Calculated properties

When a (110)-oriented t-lanthanum vanadate surface (10.5 Å film) is calculated with HSE06 hybrid DFT, the computed lowest direct band-gap energy E_dir is 4.366 eV. We ran HSE06@PBE on ordered GaTe0.5Se0.5 (P3m1) and found that its computed lowest direct band-gap energy E_dir is 0.746 eV. When GaTe0.5Se0.5 (alloy, monoclinic, C2/m) is measured, the band gap is 1.8 eV (nanostructure, photoluminescence). When a (10-10)-oriented wurtzite cadmium selenide surface (3.7 Å film) is calculated with DFT (PBEsol), the computed lowest direct band-gap energy E_dir is 1.720 eV. Experimentally, bulk CdSe (hexagonal, P63mc) has a band gap of 1.74 eV. We ran HSE06@PBE on a (001)-oriented rutile-type zirconia surface (4.9 Å film) and found that its computed lowest direct band-gap energy E_dir is 4.367 eV. As measured, bulk ZrO2 (monoclinic, P21/c) has a smallest direct gap of 5.3 eV (electron energy loss spectroscopy).